Calculated properties

According to r2SCAN, orthorhombic Cu2HgTiSe2Te2 (space group Fmm2, #42) (remark: doubtful: the gap is so narrow that the bands may be crossed or inverted) has a computed Eg of 0.10 eV.
According to r2SCAN, AgZnAlS3 (space group Cm) has a computed Eg of 1.90 eV.
As measured, MoGe2 (phase not stated) has a band gap of 0 eV (metallic, no gap). According to HSE12, beta-molybdenum digermanide has a computed Eg of 0.00 eV.
According to HSE12s, rhombohedral CdPbF6 (space group R-3, #148) (cell parameters taken from ZnPbF6) has a computed Eg of 4.82 eV.
At the vdW-DF2 level, triclinic CuAgSe4O10 (space group P-1, #2) shows a computed Eg of 0.00 eV.
At the AK13 level, orthorhombic MgZnSnO4 (space group Imma, #74) shows a computed Eg of 3.44 eV.
According to r2SCAN, Ti3MoN4 (space group P-6m2) has a computed Eg of 0.00 eV.
According to r2SCAN+rVV10, HfTiTe4 (space group P2/m) (at 6 GPa) has a computed Eg of 0.00 eV.
According to WC, hexagonal NaCaAt3 (space group P63/mmc, #194) (at 1 GPa) has a computed Eg of 1.54 eV.
At the r2SCAN+SOC level, orthorhombic Zr2Co2Au (space group Immm, #71) shows a computed Eg of 0.00 eV.
At the r2SCAN level, trigonal BaBi2S6 (space group P-31m, #162) shows a computed Eg of 0.38 eV.
According to AM05, tetragonal SrRh2B2N (space group I4/mmm, #139) has a computed Eg of 0.00 eV.
According to r2SCAN+SOC, orthorhombic ordered Sn0.1Si0.4Ge0.5 (space group Imm2, #44) has a computed Eg of 0.43 eV.
According to HSE12, orthorhombic ordered Ba0.75Sr0.25HfO3 (space group Amm2, #38) (biaxial ε∥ = +2.4%, (001) plane) has a computed Eg of 5.63 eV.
At the HSE06+D3 level, monoclinic C2BiO3 (space group C2/m, #12) ((100) in-plane biaxial strain of -2.4%, no out-of-plane cell relaxation) shows a computed Eg of 3.32 eV.
In experiments on MgGeO3 (Pbca), the optical gap is 5.68 eV (polycrystal, 295 K, diffuse reflectance). According to HSE06, post-perovskite MgGeO3 (space group Cmcm) has a computed Eg of 4.73 eV.
At the HISS level, orthorhombic Ga6PSb5 (space group Pmm2, #25) shows a computed Eg of 0.99 eV.
According to CAM-B3LYP, tetragonal Cd4BeS5 (space group I-4m2, #119) has a computed Eg of 5.03 eV.
When unstrained ZnGeN2 (Pna21) is measured, the band gap is 3.3 eV (approximate value). According to BLYP, orthorhombic zinc germanium nitride (+2% axial strain along [100] at fixed cross-section) has a computed Eg of 1.94 eV.
Measurements on unstrained AgGaTe2 (chalcopyrite, I-42d) find a band gap of 1.32 eV (300 K). According to HSE06, tetragonal silver gallium telluride (AgGaTe2) (space group I-42d, #122) (biaxial ε∥ = -3%, (110) plane) has a computed Eg of 1.35 eV.
At the r2SCAN0+SOC level, tetragonal ordered ZnS0.25Se0.5Te0.25 (space group I-42m, #121) shows a computed Eg of 3.25 eV.
According to r2SCAN-L, monoclinic ordered Hg0.25Zn0.5Cd0.25Te (space group Pm, #6) has a computed Eg of 0.73 eV.
At the HSE06 level, orthorhombic CuPSe (space group Pnma, #62) (cell parameters taken from CuPS) shows a computed Eg of 0.00 eV.
At the PBEsol level, Sn6Si3Ge (space group R3m) (-1% uniaxial strain along [11-20]) shows a computed Eg of 0.00 eV.